Simulation summary

## Pb7Si (P-4m2, no. 115)
GGA-PBEsol results
cell volume per atom: 38.0 Å^3/atom

## Mg2HgS2Te (Cmc21, no. 36)
PET-OMat-S (machine-learned potential) results
cell volume per atom: 27.4 Å^3/atom

## ilmenite zinc metastannate, +1% [0001] uniaxial strain
r²SCAN results
cell volume per atom: 11.5 Å^3/atom

## SbS (F-43m, no. 216)
LDA results
cell volume per atom: 30.3 Å^3/atom

## Cd6S2Se3Te (Cm, no. 8), (001) biaxial strain, ε = -0.8%
Stillinger-Weber (force field) results
cell volume per atom: 27.4 Å^3/atom

## Fe7Cr6 (R-3m, no. 166)
GGA-PBEsol results
remark: doubtful
cell volume per atom: 10.7 Å^3/atom

## Mg2Be2ZnTe5 (R3m), at 2 GPa
GGA-PBEsol results
cell volume per atom: 21.6 Å^3/atom

## Cr4Zn2CP (P-3m1, no. 164)
r²SCAN results
remark: doubtful: it relaxed to a cell whose proportions differ from the given one's by over 8%
cell volume per atom: 13.0 Å^3/atom

## Co2PdSi2 (P4/mbm, no. 127)
r²SCAN results
cell volume per atom: 11.5 Å^3/atom

## Cs2GeCl5Br (I4mm, no. 107)
r²SCAN results
cell volume per atom: 31.4 Å^3/atom

## V7Cu (I4/mmm)
GGA-PBEsol results
cell volume per atom: 12.8 Å^3/atom

## PdCuAsO (P4/nmm, no. 129), (001) biaxial strain, ε = -0.75%
GGA-PBEsol results
cell volume per atom: 16.2 Å^3/atom

## Mg2Ta2O7 (C2/m)
MACE-MPA-0 (machine-learned potential) results
cell volume per atom: 14.1 Å^3/atom

## Al3P2As (C2/m, no. 12), ordered variant in C2/m
BEEF-vdW results
cell volume per atom: 17.0 Å^3/atom

## Ni4PtAl5 (P4/mmm, no. 123)
PET-OMat-S (machine-learned potential) results
cell volume per atom: 12.6 Å^3/atom

## Ni2In (P-3m1, no. 164)
PET-OMat-S (machine-learned potential) results
cell volume per atom: 13.9 Å^3/atom
experimental value: Ni2In (P63/mmc): volume 12.97 Å³/atom (diffraction)

## Ga2Al2N3P (R3m, no. 160)
r²SCAN results
cell volume per atom: 12.8 Å^3/atom

## MgGaSiN3 (Cc, no. 9), (001) biaxial strain, ε = +1%
r²SCAN results
cell volume per atom: 11.0 Å^3/atom

## reidite (ZrSiO4) (I41/a), at 12 GPa
rigid-ion Morse (force field) results
cell volume per atom: 9.5 Å^3/atom
experimental value: ZrSiO4 (I41/a) at ambient pressure: volume 10.09 Å³/atom (diffraction)

## NiAu5In4 (C2/m, no. 12)
HSE results
cell volume per atom: 20.5 Å^3/atom

## Ti2Co3Mg2 (R3m, no. 160)
GGA-PBEsol results
cell volume per atom: 14.3 Å^3/atom

## CsGeSbBr6 (P312, no. 149)
r²SCAN results
cell volume per atom: 41.4 Å^3/atom

## Cu3TaS3Te (R3m), +1% uniaxial strain along [1-100]
r²SCAN results
cell volume per atom: 22.2 Å^3/atom

## D03 Mn3Ga
r²SCAN results
remark: doubtful
cell volume per atom: 14.6 Å^3/atom

## Cd3HgSe4 (R3m, no. 160)
BEEF-vdW results
cell volume per atom: 30.9 Å^3/atom

## Cu4Cd2HfSnS8 (Amm2, no. 38), +1.6% [100] uniaxial strain
HSE results
cell volume per atom: 21.6 Å^3/atom

## Cd5SSeTe3 (R3m, no. 160)
PET-MAD-S 1.6 (machine-learned potential) results
cell volume per atom: 31.8 Å^3/atom

## Y3As2Bi (P-3m1, no. 164), ordering with P-3m1 symmetry, 17% of pairs unlike
r²SCAN results
cell volume per atom: 26.8 Å^3/atom

## Pb4SnS2Se3 (R-3m), +1% biaxial strain in the (0001) plane
GGA-PBEsol results
cell volume per atom: 27.1 Å^3/atom

## vacancy-ordered double perovskite cesium hexachlorostannate
BLYP results
cell volume per atom: 37.2 Å^3/atom
experimental value: volume 30.78 Å³/atom (diffraction)

## LiAgCrO4 (I-4, no. 82)
r²SCAN results
cell volume per atom: 14.5 Å^3/atom

## Sr2AgHgBi2 (P3m1, no. 156), (0001) biaxial strain, ε = -1.5%
r²SCAN results
cell volume per atom: 31.3 Å^3/atom